First-principles data

At the r²SCAN level, Y2Sc (#8) shows a volume per atom of 30.8 Å³/atom.
At the r²SCAN level, Ce2CuS4 (#11) shows a volume per atom of 21.3 Å³/atom.
At the r2SCAN+U level, BaFeRhO6 (P312) shows a volume per atom of 14.2 Å³/atom.
At the r²SCAN level, PbCd2F6 (#12) shows a volume per atom of 17.5 Å³/atom.
According to r2SCAN+rVV10, RbCuI2Br6 (#2) has a volume per atom of 34.6 Å³/atom.
At the r²SCAN level, Rh9Ir2Cu (P4/mmm) shows a volume per atom of 13.7 Å³/atom.
At the r²SCAN level, Fe2NiRh (#65) shows a volume per atom of 12.5 Å³/atom.
At the r2SCAN+rVV10 level, Rb2CuCrS4 (#70) shows a volume per atom of 25.6 Å³/atom.
According to r²SCAN, CaLaPdGa (#38) has a volume per atom of 25.9 Å³/atom.
At the r²SCAN level, Fr2RaNb2O7 (#12) shows a volume per atom of 17.8 Å³/atom.
At the r²SCAN level, CaAu2Sn (Fm-3m) shows a volume per atom of 21.6 Å³/atom.
According to r²SCAN, ytterbium (#229) has a volume per atom of 33.7 Å³/atom. Measurements on Yb (Fm-3m) find a volume of 41.28 Å³/atom (diffraction).
According to r2SCAN+U, Tl2AgCuF8 (#2) has a volume per atom of 14.3 Å³/atom.
At the r²SCAN level, Ce2ReAl3 (P63/mmc) shows a volume per atom of 19.9 Å³/atom.
According to r²SCAN, Rh2PdSn2 (P4/mbm) has a volume per atom of 17.2 Å³/atom.
At the r²SCAN level, BiSc2IrO8 (Cmmm) shows a volume per atom of 12.2 Å³/atom.